Compound; Symmetry; System; Functional; Remark; Result; lab value
Zr3In2; R-3m; -; PET-OMat-S (machine-learned potential); -; E_f -0.21 eV atom⁻¹; -
La2CoO4; Cmce; spins ferromagnetic; TM; -; "density of states within about 0.4 eV of the Fermi energy 0.319 states/eV per atom; degree of spin polarisation around EF -43.31 %; maximum atom-resolved spin moment 1.170 μ_B"; La2CoO4 (Cmce): ordered moment = 2.9 μB (for Co)
Pb3S4; Pbam; -; r²SCAN; -; "D_calc 6.569 g/cm^3; average nearest-neighbor distance 2.705 Å; a-axis lattice constant 7.943 Å; lattice constant b 11.70 Å; lattice parameter c 4.079 Å; average S-site bond length (first coordination sphere) 2.895 Å"; -
AgCu8; P-31m; ε_[1-100] = -0.5%, uniaxial; GGA-PBEsol; -; volume 12.0 Å3/atom; -
BeCu2SiS4; I-4; -; LDA; -; volume 15.8 Å3/atom; -
Ti3Al7; C2/m; (001) plane strained biaxially by -3.6%, remaining dimensions unchanged; OFR2; -; density of states within about 0.2 eV of the Fermi energy 0.448 states/eV per atom; -
C10H10AgN2S8; P-1; -; HSE06+D3(BJ); doubtful: the result may owe much to the strain of another method's geometry; calculated bandgap energy 0.00 eV; -
Zn4HgS2Te3; Cm; -; r²SCAN; -; volume 25.9 Å3/atom; -
InAlSe2; Cm; -; GGA-PBEsol; -; E_f -0.62 eV atom⁻¹; -
ScAl2N3; Amm2; -; TASK; -; calculated min. direct gap 3.740 eV; -
PuRu; Pm-3m; -; LDA; doubtful; magnetic moment per atom 2.12 Bohr magnetons per atom; -
C14H8Se2; P21/c; -; r2SCAN+D3(BJ); -; "shortest Se–neighbor distance in the first coordination shell 1.880 Å; first-shell Se bond distance (max.) 1.885 Å"; -
Ni9ZnSb2; I4/mmm; I4/mmm-type order, 67% pairs of dissimilar atoms; GGA-PBEsol; -; volume 11.9 Å3/atom; -
HfRu3Si4; Pm; -; PET-OMat-S (machine-learned potential); -; E_f -0.48 eV atom⁻¹; -
CrIr3; Pm-3m; ε_[111] = +1.5%, uniaxial; GGA-PBEsol; -; volume 13.6 Å3/atom; -
Ni3In; P63/mmc; biaxially strained by +4.5% in the (0001) plane; r²SCAN; -; magnetic moment per atom 0.21 Bohr magnetons per atom; -
RuIr3; Pm-3m; -; GGA-PBEsol; -; bulk modulus 381 GPa; Ir0.75Ru0.25 (alloy, Fm-3m): bulk modulus = 332 GPa (X-ray diffraction in a diamond anvil cell)
FePtPd2; P3m1; spins parallel; MS-B86bl; -; magnetic moment per atom 0.96 Bohr magnetons per atom; -
LiCd2AlTe4; I-42m; -; GGA-PBEsol; -; "D_calc 5.014 g/cm^3; average nearest-neighbor distance 2.687 Å; a-axis lattice constant 6.428 Å; lattice parameter c 12.33 Å; ⟨dNN⟩ (Li site, 4-fold coordination) 2.744 Å"; -
BaAl2Sn2O8; P-3; -; rigid-ion Morse (force field); -; softest optical mode frequency at q = 0 (negative if unstable) 67.61 cm-1; -
niobium (Nb); -; [110], [001] shear strain component = +1.8%; PET-OMat-S (machine-learned potential); -; "strain energy per atom -0.132 meV/atom; tangential stress -0.128 GPa"; -
TiZrW2C4; P2/m; -; r2SCAN+SOC; -; density of states within about 0.2 eV of the Fermi energy 0.285 states/eV per atom; -
InAlAs2; P3m1; biaxially strained by -3% in the (11-20) plane; GGA-PBEsol; -; "strain energy per atom 17.18 meV/atom; mean in-plane stress (negative in compression) -3.517 GPa"; -
Ru3Al2Si; Cmmm; biaxially strained by +3% in the (100) plane; SCAN+rVV10; -; "density of states within about 0.2 eV of the Fermi energy 0.564 states/eV per atom; strain energy per atom 33.66 meV/atom; mean in-plane stress (negative in compression) 13.49 GPa"; -
Ta2Re2S6TeSe; Cm; -; PET-OMAD-S (machine-learned potential); -; softest optical mode frequency at q = 0 (negative if unstable) -161.8 cm-1; -
InNi4; Immm; ferromagnetic order; r²SCAN; -; "density of states within about 0.4 eV of the Fermi energy 0.899 states/eV per atom; degree of spin polarisation around EF -53.54 %; maximum atom-resolved spin moment 0.690 μ_B"; -
Ba2ZrPbO6; P4/mmm; -; GGA-PBEsol; -; "single-crystal elastic constant C33 272.4 GPa; single-crystal elastic constant C44 71.11 GPa; Poisson's ratio (Voigt–Reuss–Hill average) 0.257; aggregate compressional wave velocity VP 5.840 km/s; transverse sound velocity vt of the polycrystalline aggregate 3.338 km/s; elastic Debye temperature θD 446.8 K"; -
corundum-type V2O3; R-3c; +2% uniaxial strain along [11-20]; GGA-PBEsol; -; "density of states within about 0.2 eV of the Fermi energy 0.329 states/eV per atom; degree of spin polarisation around EF 38.32 %; maximum atom-resolved spin moment 1.017 μ_B"; unstrained V2O3 (R-3c): ordered moment = 1.2 μB (for V)
Pd7Ag; Fm-3m; -; GGA-PBEsol; -; bulk modulus 191 GPa; -
Sn3PbO8; Pm; -; CAM-B3LYP; -; "E_onset (α = 10 μm⁻¹) 5.707 eV; reflectivity at 589 nm 9.762 %; index of refraction at 589 nm 1.909; 589 nm extinction coefficient 0.000; index of refraction at 193 nm 2.262; 193 nm extinction coefficient 0.373"; -
AgCuHgGeS4; Ama2; with the lattice vectors of AgCuHgGeSe4; r²SCAN; -; "average nearest-neighbor distance 2.351 Å; ⟨dNN⟩ (S site, 4-fold coordination) 2.565 Å"; -
TiCoPtZn; F-43m; -; GAM; not the ground state; E_f -0.41 eV atom⁻¹; -